Calculated properties

Q: What does vdW-DF2 give for TiPBr (P-6m2) (-0.75% biaxial strain in the (0001) plane)?
A: The cell volume per atom is 25.3 Å^3/atom.

Task: estimate the SevenNet-0 (machine-learned potential) result for LaYGa2O6 (P-3m1).
Answer: cell volume per atom 13.6 Å^3/atom

Q: What does MACE-MPA-0 (machine-learned potential) give for NbHf3O8 (P2/m) (+3% uniaxial strain along [010])?
A: The cell volume per atom is 12.8 Å^3/atom.

Task: estimate the PET-OMat-S (machine-learned potential) result for Ba2RuSnO6 (P4/mmm) (-1% uniaxial strain along [100]).
Answer: cell volume per atom 14.0 Å^3/atom

Q: What does PBEsol give for Sc5Al2P7 (C2/m) ((010) in-plane biaxial strain of +2%)?
A: The cell volume per atom is 18.2 Å^3/atom.

Task: estimate the PET-OMat-S (machine-learned potential) result for Hf2ZrTiO8 (Pmm2).
Answer: cell volume per atom 11.1 Å^3/atom

Task: estimate the GFN1-xTB (tight binding) result for Si3CGe2 (P3m1) ((0001) in-plane biaxial strain of +2%).
Answer: cell volume per atom 19.4 Å^3/atom

Q: What does PBE give for HfZr2TiSi4 (Pm)?
A: The cell volume per atom is 16.9 Å^3/atom.

Q: What does LDA give for PtNi3Al4 (P4/mmm)?
A: The cell volume per atom is 12.0 Å^3/atom.

Task: estimate the LDA result for cubic perovskite KSnI3 (Pm-3m).
Answer: cell volume per atom 43.6 Å^3/atom

Q: What does PBEsol give for rock-salt strontium monotelluride ((001) in-plane biaxial strain of +1.5%)?
A: The cell volume per atom is 37.1 Å^3/atom.

Q: What does PBE give for Lu2In3Zn3 (Pmm2)?
A: The cell volume per atom is 21.1 Å^3/atom.

Task: estimate the PBEsol result for ordered Ga0.75Al0.25As (Pmm2) (+2% strain applied along the [100] axis).
Answer: cell volume per atom 23.0 Å^3/atom

Q: What does SCAN give for CaAl2Si2-type BaMg2As2 (P-3m1)?
A: The cell volume per atom is 27.1 Å^3/atom.

Task: estimate the PBEsol result for Pb2HfSnO6 (P4/mmm) (at 5 GPa).
Answer: cell volume per atom 13.3 Å^3/atom

Task: estimate the PBE result for Ga3P2As (Imm2).
Answer: cell volume per atom 21.8 Å^3/atom

Q: What does LDA give for ZrMn2 Laves phase?
A: The cell volume per atom is 13.4 Å^3/atom.

Task: estimate the r2SCAN result for wolframite-type scandium orthotantalate (P2/c).
Answer: cell volume per atom 11.6 Å^3/atom

Experiment gives unstrained Cs2PtI6 (Fm-3m) a volume of 38.59 Å³/atom (diffraction).
Task: estimate the SevenNet-l3i5+D3(BJ) (machine-learned potential) result for vacancy-ordered double perovskite cesium hexaiodoplatinate(IV) ((001) in-plane biaxial strain of -1.2%).
Answer: cell volume per atom 40.3 Å^3/atom

Task: estimate the MACE-MPA-0 (machine-learned potential) result for BaSrTa2O6 (Amm2).
Answer: cell volume per atom 13.9 Å^3/atom

Q: What does PET-OMat-S (machine-learned potential) give for H2MnFeO4 (Pmc2_1) (-1% strain applied along the [010] axis)?
A: The cell volume per atom is 8.9 Å^3/atom.

As measured, unstrained Ga2O3 (C2/m) has a volume of 10.44 Å³/atom (273 K, diffraction).
Q: What does GFN1-xTB (tight binding) give for α-gallia (-1.5% strain applied along the [1-100] axis)?
A: The cell volume per atom is 10.4 Å^3/atom.

Q: What does optB88-vdW give for PF5 (pentafluorophosphorane) (P6_3/mmc)?
A: The cell volume per atom is 11.6 Å^3/atom.

Task: estimate the LDA result for Ga4PAs2Sb (Pmm2).
Answer: cell volume per atom 22.8 Å^3/atom